DFT results

When the vanadium carbide V2C in R-3m (on the lattice of Mo2C) is calculated with r2SCAN+rVV10, the density of electronic states g(E) within roughly 0.2 eV on either side of the Fermi level is 0.993 states/eV per atom and the average Fermi velocity is 1.908 10⁵ m/s.
When Pd2Cu2InSn intermetallic in I4mm (+0.8% biaxial strain in the (110) plane) is calculated with hybrid DFT (HSE06), the density of electronic states g(E) within roughly 0.2 eV on either side of the Fermi level is 0.291 states/eV per atom, the energy relative to the unstrained structure is 1.440 meV/atom and the average in-plane stress (σ_xx + σ_yy)/2 (tensile > 0) is 1.604 GPa.
We ran DFT (PBEsol) on CGaV2 MAX phase (+1.5% biaxial strain in the (0001) plane) and found that its density of electronic states g(E) within roughly 0.2 eV on either side of the Fermi level is 0.557 states/eV per atom, its energy relative to the unstrained structure is 5.374 meV/atom and its average in-plane stress (σ_xx + σ_yy)/2 (tensile > 0) is 4.947 GPa.
When Y2In3Al3 in Pmmm is calculated with hybrid DFT (HSE06) (remark: doubtful: the k-mesh, or the interpolation on it, may be too coarse), the density of electronic states g(E) within roughly 0.2 eV on either side of the Fermi level is 0.378 states/eV per atom.
We ran DFT (r2SCAN) on SeSiTh in I4/mmm and found that its density of electronic states g(E) within roughly 0.2 eV on either side of the Fermi level is 0.110 states/eV per atom.
We ran r2SCAN+rVV10 on ε-FeSi-type NiSi (+1.2% uniaxial strain along [111]) and found that its density of electronic states g(E) within roughly 0.2 eV on either side of the Fermi level is 0.311 states/eV per atom.
We ran SG4 on the magnesium zirconium silicide MgZr2Si in P4/mmm (on the lattice of MgZr2Ga) and found that its density of electronic states g(E) within roughly 0.2 eV on either side of the Fermi level is 0.901 states/eV per atom and its average Fermi velocity is 3.550 10⁵ m/s.
We ran DFT (r2SCAN) on In8SnPb intermetallic in C2/m and found that its density of electronic states g(E) within roughly 0.2 eV on either side of the Fermi level is 0.420 states/eV per atom.
When SrAuSn intermetallic in P6_3/mmc is calculated with DFT (r2SCAN), the density of electronic states g(E) within roughly 0.2 eV on either side of the Fermi level is 0.829 states/eV per atom, the intraband plasma frequency ω_p (isotropic average) is 4.506 eV, the ω_p (basal plane) is 4.579 eV, the Drude plasma frequency for light polarized along c is 4.357 eV, the direction-averaged resistivity scaling figure of merit (ρ_0λ) is 13.27 10⁻¹⁶ Ω m² and the basal-plane resistivity scaling figure of merit (ρ_0λ) is 15.33 10⁻¹⁶ Ω m².
When Pt2Se3Te3Zr in P3m1 is calculated with DFT (r2SCAN), the density of electronic states g(E) within roughly 0.2 eV on either side of the Fermi level is 0.203 states/eV per atom.
When Hf2CuPdAl2 intermetallic in C2/m is calculated with HISS, the density of electronic states g(E) within roughly 0.2 eV on either side of the Fermi level is 0.665 states/eV per atom.
We ran DFT (r2SCAN) on ordered Si0.5Ge0.125Sn0.375 in R3m (+2% biaxial strain in the (0001) plane) and found that its density of electronic states g(E) within roughly 0.2 eV on either side of the Fermi level is 0.119 states/eV per atom and its average in-plane stress (σ_xx + σ_yy)/2 (tensile > 0) is 2.330 GPa.
We ran optB86b-vdW on the titanium gallium nitride Ti2GaN in R-3m (at 5 GPa) and found that its density of electronic states g(E) within roughly 0.2 eV on either side of the Fermi level is 0.399 states/eV per atom and its average Fermi velocity is 3.439 10⁵ m/s.
When Zr3ON in R-3 is calculated with HISS, the density of electronic states g(E) within roughly 0.2 eV on either side of the Fermi level is 0.353 states/eV per atom.
We ran DFT (PBEsol) on HfTiCu intermetallic in P4/nmm and found that its density of electronic states g(E) within roughly 0.2 eV on either side of the Fermi level is 0.612 states/eV per atom, its polycrystalline shear modulus in the Voigt-Reuss-Hill approximation is 59.24 GPa, its E_Hill is 154.8 GPa, its elastic constant C11 is 213.5 GPa, its elastic constant C12 is 78.24 GPa and its elastic constant C13 is 108.6 GPa.
We ran optB88-vdW on the tantalum zirconium titanium nitride TaZr2TiN4 in Cmmm and found that its density of electronic states g(E) within roughly 0.2 eV on either side of the Fermi level is 0.427 states/eV per atom.
When Ta2VFeCo2 intermetallic in C2/m is calculated with TASK, the density of electronic states g(E) within roughly 0.2 eV on either side of the Fermi level is 1.052 states/eV per atom.
When Rh2In2Sn in P-3m1 (-3% biaxial strain in the (0001) plane) is calculated with DFT-LDA, the density of electronic states g(E) within roughly 0.2 eV on either side of the Fermi level is 0.417 states/eV per atom.
We ran hybrid DFT (HSE06) on WCo2 intermetallic in Fd-3m and found that its density of electronic states g(E) within roughly 0.2 eV on either side of the Fermi level is 0.323 states/eV per atom, its spin polarization P close to the Fermi level is 14.75 % and its largest on-site spin moment is 2.119 μ_B.
When Mo6CuAl intermetallic in Pm-3 is calculated with DFT (r2SCAN) (remark: doubtful), the density of electronic states g(E) within roughly 0.2 eV on either side of the Fermi level is 0.526 states/eV per atom.
We ran DFT (PBEsol) on CSiW2 in Pmn2_1 and found that its density of electronic states g(E) within roughly 0.2 eV on either side of the Fermi level is 0.486 states/eV per atom, its polycrystalline shear modulus in the Voigt-Reuss-Hill approximation is 116.2 GPa, its E_Hill is 302.9 GPa, its ν_H is 0.304, its longitudinal sound velocity v_l (polycrystalline) is 5.577 km/s and its S-wave velocity of the polycrystalline material is 2.960 km/s.
When infinite-layer CaCuO2 (-1.6% biaxial strain in the (110) plane) is calculated with WC, the density of electronic states g(E) within roughly 0.2 eV on either side of the Fermi level is 0.176 states/eV per atom, the average Fermi velocity is 6.676 10⁵ m/s, the energy relative to the unstrained structure is 5.309 meV/atom and the average in-plane stress (σ_xx + σ_yy)/2 (tensile > 0) is -4.673 GPa.
We ran DFT (r2SCAN) on Ti2Mo2Pt intermetallic in I4/mmm and found that its density of electronic states g(E) within roughly 0.2 eV on either side of the Fermi level is 0.517 states/eV per atom, its intraband plasma frequency ω_p (isotropic average) is 4.484 eV, its ω_p (basal plane) is 4.903 eV, its Drude plasma frequency for light polarized along c is 3.500 eV, its direction-averaged resistivity scaling figure of merit (ρ_0λ) is 12.86 10⁻¹⁶ Ω m² and its basal-plane resistivity scaling figure of merit (ρ_0λ) is 10.77 10⁻¹⁶ Ω m².
When hcp Co (+1% uniaxial strain along [1-100]) is calculated with hybrid DFT (HSE06) (remark: doubtful: the cell isn't fully relaxed), the density of electronic states g(E) within roughly 0.2 eV on either side of the Fermi level is 0.566 states/eV per atom, the spin polarization P close to the Fermi level is -63.44 %, the largest on-site spin moment is 2.235 μ_B, the energy relative to the unstrained structure is -12.12 meV/atom and the axial stress under uniaxial loading (tensile positive) is 0.365 GPa. In the lab, unstrained Co (P63/mmc) shows an ordered moment of 1.71 μB (powder, for Co).